Simulation summary

NaAlSi in P4/nmm, (100) surface, 8.2 Å film / DFT (r2SCAN) / electron affinity 3.19 eV
Ti₂HfCN₂ in I4/mmm / DFT (PBE) / lattice constant a 3.133 Å / lattice constant c 13.04 Å / density 8.155 g/cm³ / mean distance to the nearest neighbour 2.130 Å / shortest distance between two atoms 2.091 Å
IrCu₅Al₄(010) in C2/m, 8.0 Å slab / DFT (PBE) (remark: doubtful: it includes the strain energy of another functional's geometry) / surface energy 1.27 J/m2
GeSb₂Se₂Te₂ in R3m, sheet, 1 monolayer / WC / theoretical band gap 0.44 eV
Ga₄AsN₃ in P4̄3m / PBE+D3 / energy of mixing from GaAs and GaN in the F-43m structure 264.7 meV/atom
Na₂FeCdAs₂ in P4̄m2 / DFT (PBEsol) / density of states within about 0.4 eV of the Fermi level 0.665 states/eV per atom / spin polarisation near the Fermi level -64.23 % / largest spin moment on one atom 2.907 μB
Pb4CdSTe4 in R3m, (11-20) surface, 8.8 Å film / DFT (PBEsol) / surface energy 0.28 J/m2
LaZn₃Pb₂ in P6/mmm / DFT (r2SCAN) / volume 24.0 Å³/atom
LiCoPO4 in I-4, (100) surface, 9.5 Å film / PET-OMat-S (machine-learned potential) / surface energy 0.62 J/m2
L12 CuPt3 in Pm-3m, neutral Cu-on-Pt antisite, 32-atom cell, Pt-rich / DFT (PBE) / formation energy 0.61 eV
KNaLi₂Se₂ in P4mm, Sb dopant on a Se site (site 1 of 2), substituted fraction x = 1/8 / DFT-LDA (remark: doubtful: it includes the strain energy of another functional's geometry) / substitution energy 3.17 eV
In3AlO6 in R3, neutral In vacancy (site 2 of 3), 40-atom cell / DFT-LDA / mean outward shift of the defect site's first shell of neighbours 0.126 Å / largest shift of a host atom 0.326 Å
Ag₂AlGaTe₄ in I4̄ / PW91 / bulk modulus 46 GPa
In2Te3 in R-3m, As substituting for Te (6-fold site), 1 in 21 / PBE+D3(BJ) / density of states within about 0.4 eV of the Fermi level 0.367 states/eV per atom
CdZn3S3Se in P3m1, neutral Se-on-S antisite (next to 3 Cd and 1 Zn), under +3% of biaxial strain in the (0001) plane (on the ordered crystal's own axes), 32-atom cell / HSE06@PBE / theoretical widest gap near the Fermi level 2.333 eV / theoretical gap between filled and empty levels 2.333 eV
carbon dioxide (CO₂) in P3₁21, (0001) surface, 6.1 Å slab / PBE0@PBE / theoretical smallest direct gap 8.314 eV
MgTaNbO₆(101) in P4̄2₁m, 8.4 Å slab / DFT (PBEsol) / electron affinity 4.87 eV
antifluorite disodium sulfide, neutral interstitial S, supercell size: 48 atoms / hybrid DFT (HSE06) / theoretical widest gap near the Fermi level 3.125 eV / theoretical gap between filled and empty levels 3.125 eV
ZrCuSn₂(100) in P4/nmm, 6.2 Å slab / vdW-DF-C09 / density of states within about 0.2 eV of the Fermi level 0.821 states/eV per atom
MgZnGe₂O₆ in R3, neutral Mg vacancy, 40-atom simulation cell, with respect to the elemental phases / DFT (PBE) / formation energy 8.74 eV
WMoC₂ in Pmm2 / DFT (PBEsol) / density of states within about 0.4 eV of the Fermi level 0.192 states/eV per atom
9R-zinc(II) sulfide(112̄0), 7.5 Å slab / DFT-LDA / surface energy 0.62 J/m2
MoSi2-type Cr₂Al, Si dopant on an Al site, 20% Si doping / DFT (PBEsol) / lattice constant a 2.918 Å / lattice constant c 8.464 Å / mean distance from the doped site to its 14 nearest neighbours 2.677 Å / change in volume per atom -1.887 %
KNaSe(110) in F4̄3m, 10.3 Å slab / HSE06@PBE / theoretical band gap 2.73 eV
In₅GaAlN₇ in R3m, neutral N vacancy (site 4 of 7), 42-atom simulation cell, with respect to the elemental phases / PET-MAD-S 1.6 (machine-learned potential) / formation energy 1.08 eV
sodium bismuth disulfide (NaBiS₂) in R3̄m / DFT (PBEsol) / volume 23.4 Å³/atom
AlInN₂(110) in P4/mmm, 8.8 Å slab / RPBE / electron affinity 3.04 eV
AgF2 in P21/c, sheet, 1 layer / PBE+D4 / work function 7.16 eV
Ni2Zn3Si in Fd-3m, neutral Ni vacancy, 24-atom cell / DFT (PBE) / mean outward shift of the defect site's first shell of neighbours -0.035 Å / largest shift of a host atom 0.060 Å
SnSi₃H, sheet / vdW-DF-cx / ionization energy 4.76 eV
Sc₂ZrAs₂S₂ in Pmmm, N dopant on a S site (next to 2 Sc and 2 Zr), substituted fraction x = 1/8 / DFT-LDA (remark: doubtful: it includes the strain energy of another functional's geometry) / substitution energy 1.72 eV
tetragonal Sr₂ZnMoO₆, W dopant on a Mo site, substituted fraction x = 1/4 / DFT (PBE) / theoretical widest gap near the Fermi level 2.312 eV / theoretical gap between filled and empty levels 2.312 eV; vs measured: undoped Sr2ZnMoO6 (I4/m): band gap = 2.7 eV (powder, diffuse reflectance)